Computed values

PdFeOTe (P4/nmm), at 1.5 GPa by DFT-r2SCAN (remark: doubtful: it relaxed to a cell whose proportions differ from the given one's by over 8%) → cell volume per atom 16.8 Å3/atom
WZrTiN3 (No. 174) by MACE-MPA-0 (machine-learned potential) → cell volume per atom 10.5 Å3/atom
Bi3Sn2Ag (No. 9) by DFT-r2SCAN → cell volume per atom 37.4 Å3/atom
AlAgS2 (No. 156) by MACE-MPA-0 (machine-learned potential) → cell volume per atom 18.8 Å3/atom; vs experimental value: volume = 18.14 Å³/atom (diffraction)
AlCr3 (No. 225) by DFT-PBEsol (remark: doubtful) → cell volume per atom 12.4 Å3/atom
Sn3CuO4 (No. 38) by rVV10 → cell volume per atom 18.3 Å3/atom
Mg2Si (No. 129) by DFT-PBEsol → cell volume per atom 19.7 Å3/atom; vs experimental value: Mg2Si (Fm-3m): volume = 21.34 Å³/atom (diffraction)
SnCuScS3 (No. 40) by PET-OMat-S (machine-learned potential) → cell volume per atom 20.1 Å3/atom
Ni3MgS4 (No. 215) by DFT-HSE06 → cell volume per atom 16.9 Å3/atom
AgGaSe2 (P42/m) by WC → cell volume per atom 29.7 Å3/atom; vs experimental value: AgGaSe2 (I-42d): volume = 24.42 Å³/atom (diffraction)
NiCuLa2Sb2 (No. 187) by PET-OMat-S (machine-learned potential) → cell volume per atom 24.4 Å3/atom
MoW2SiC4 (No. 156) by AM05 → cell volume per atom 11.9 Å3/atom
YZn2 (No. 227) by MS2 → cell volume per atom 18.5 Å3/atom
Y4ZrNbZn6 (C2/m) by DFT-PBEsol → cell volume per atom 19.8 Å3/atom
ZnCu4Hf (No. 216) by HISS → cell volume per atom 13.7 Å3/atom
FeSbAs (No. 31) by DFT-HSE06 → cell volume per atom 17.1 Å3/atom
Al2TiSr3O9 (No. 164), (0001) biaxial strain, ε = +0.5% by DFT-HSE06 → cell volume per atom 11.3 Å3/atom
ZrHf2S3Se3 (No. 156), external pressure of 0.5 GPa by DFT (LDA) → cell volume per atom 21.7 Å3/atom
ZrS3 (No. 11) by PET-OMat-S+D3(BJ) (machine-learned potential) → cell volume per atom 20.2 Å3/atom
Ti3ZrN2 (No. 74), external pressure of 8 GPa by MS-PBEl → cell volume per atom 12.9 Å3/atom
CsLiZnS2 (I-4m2) by r2SCAN+D3(BJ) → cell volume per atom 22.5 Å3/atom
Sc2Te3 (No. 11) by DFT-PBEsol → cell volume per atom 28.8 Å3/atom; vs experimental value: Sc2Te3 (Fddd): volume = 29.41 Å³/atom (298 K, diffraction)
CdSiPAs (No. 24) by DFT-r2SCAN → cell volume per atom 22.5 Å3/atom
GaBNP (No. 26) by PET-MAD-S 1.6+D3(BJ) (machine-learned potential) → cell volume per atom 11.7 Å3/atom